First-principles data

PBE predicts that double perovskite Ba₂CaMoO₆ (110) (11.8 Å film) has a calculated smallest direct gap of 2.213 eV.
PBE0@PBE gives wurtzite AlN (11-20) (6.3 Å film) a calculated smallest direct gap of 4.713 eV. Experiment gives bulk AlN (P63mc) a band gap of 5.9 eV.
GLLB-SC predicts that In₂GaP₂As (#44) has a calculated smallest direct gap of 1.272 eV.
MS2 gives the (100) face of stishovite (SiO₂) (6.4 Å film) a calculated smallest direct gap of 5.034 eV. Experimentally, bulk SiO2 (P42/mnm) has an optical gap of 8.75 eV (single crystal, 290 K, optical absorption threshold).
HSE06@PBE gives Al₂O₃ (11-20) (#160) (9.1 Å film) a calculated smallest direct gap of 5.108 eV. In the lab, bulk Al2O3 (α, R-3c) shows a band gap of 8.7 eV (single crystal).
PBEsol gives a two-dimensional (2D) nanosheet of 3R-MoS₂ (3 layers) a calculated smallest direct gap of 1.565 eV.
LDA predicts that the (100) surface of SnO2 (P42/nmc) (14.4 Å film) has a calculated smallest direct gap of 0.395 eV. Measurements on bulk SnO2 (P42/mnm) find a band gap of 3.5 eV (approximate).
LDA predicts that zinc-blende CdTe (110) (4.5 Å film) has a calculated smallest direct gap of 1.888 eV. In the lab, bulk CdTe (F-43m) shows a band gap of 1.45 eV (bulk).
PBE predicts that a slab model of the (100) surface of GaAlO₃ (about 12 Å thick (on the ordered crystal's own axes)) has a calculated smallest direct gap of 3.231 eV.
HSE06@PBE gives wurtzite GaSb (#186) a calculated smallest direct gap of 0.679 eV. Experimentally, GaSb (P63mc) has a band gap of 0.84 eV (nanostructure, monochromated valence EELS onset).
HSE06@PBE predicts that MgBeO2 (P3m1) has a calculated smallest direct gap of 6.291 eV.
PBE0@PBE predicts that a two-dimensional (2D) nanosheet of CdZnCl₂Br₂ (#8) (2 layers) has a calculated smallest direct gap of 5.409 eV.
HSE03 gives a two-dimensional (2D) nanosheet of MoSSe (#164) (3 layers) a calculated smallest direct gap of 2.011 eV.
HSE06@PBE predicts that BaSnF4 (P4/nmm) has a calculated smallest direct gap of 4.501 eV.
PBEsol predicts that the (010) surface of MgLa2TiO6 (P21/c) (5.6 Å film) has a calculated smallest direct gap of 3.441 eV.
PBE0@PBE predicts that β-Ga₂O₃ (100) (6.0 Å film) has a calculated smallest direct gap of 4.738 eV. In the lab, bulk Ga2O3 (β, C2/m) shows a smallest direct gap of 4.9 eV (ARPES).
LAK gives Sn₂S₃Se (110) (#44) (15.7 Å film) a calculated smallest direct gap of 1.004 eV.
vdW-DF-C09 predicts that InGaO₃ (0001) (#148) (4.7 Å film) has a calculated smallest direct gap of 1.424 eV. In experiments on bulk InGaO3 (β-Ga2O3 type, C2/m), the band gap is 3.3 eV (approximate).
HSE06 predicts that ScAgS₂ (11-20) (#160) (7.4 Å film) has a calculated smallest direct gap of 2.776 eV.
HSEsol gives a two-dimensional (2D) nanosheet of 4H-SnS₂ (3 layers) a calculated smallest direct gap of 2.330 eV. In experiments on bulk SnS2 (CdI2 type, P-3m1), the smallest direct gap is 2.88 eV (single crystal, forbidden direct transitions, optical absorption).
PBEsol gives the (11-20) surface of AgGaNBr (R3m) (6.7 Å film) a calculated smallest direct gap of 0.983 eV.
PBEsol+D3 predicts that a two-dimensional (2D) nanosheet of Ga₂TeSe (#160) (4 layers) has a calculated smallest direct gap of 0.457 eV. When GaTe0.5Se0.5 (alloy, monoclinic, C2/m) is measured, the band gap is 1.8 eV (nanostructure, photoluminescence).
PBE predicts that zinc-blende HfC (110) (3.5 Å film) has a calculated smallest direct gap of 0.693 eV.
HSE06@PBE gives a slab model of the (10-10) surface of ZnO (about 11 Å thick, with Cd for the outermost Zn) a calculated smallest direct gap of 1.984 eV.
RPBE predicts that CuAlTe2 (I-42d) has a calculated smallest direct gap of 1.101 eV. Experimentally, it has a band gap of 2.06 eV (chalcopyrite, 300 K).
HSE06@PBE predicts that InAlN₂ (11-20) (#156) (6.6 Å film) has a calculated smallest direct gap of 1.912 eV. When Al0.5In0.5N (alloy, wurtzite, P63mc) is measured, the optical gap is 2.56 eV (film, sputtered on sapphire, degenerate n-type 10^20-10^21 cm-3, Burstein-Moss shifted).
HSE06@PBE predicts that AgInS₂ (11-20) (#166) (7.6 Å film) has a calculated smallest direct gap of 3.569 eV. As measured, bulk AgInS2 (chalcopyrite, I-42d) has a band gap of 1.9 eV.
HSE06@PBE predicts that YAl₃N₄ (#8) has a calculated smallest direct gap of 4.122 eV.
PBEsol+D3(BJ) predicts that the (010) surface of monoclinic KO3Cl (P21/m) (11.2 Å film) has a calculated smallest direct gap of 4.628 eV. Experiment gives bulk KO3Cl (P21/m) a band gap of 8.0 eV (reflection and photoemission yield spectra).
HSE06@PBE predicts that BaCdSbF (P4/nmm) has a calculated smallest direct gap of 0.839 eV.
PBE0@PBE predicts that Al₃P₂As (010) (#44) (17.6 Å film) has a calculated smallest direct gap of 2.917 eV.
HSE03 gives the (010) surface of AlGa2B3N6 (Cm) (4.3 Å film) a calculated smallest direct gap of 1.660 eV.